How well do first-principles methods describe Ca3Sc2Si3O12 garnet?

Volume: calculated: r2SCAN+rVV10 11.37 Å³/atom; HSE 11.49 Å³/atom; r²SCAN 11.47 Å³/atom | experiment: 11.40 Å³/atom (diffraction); 11.49 Å³/atom (diffraction)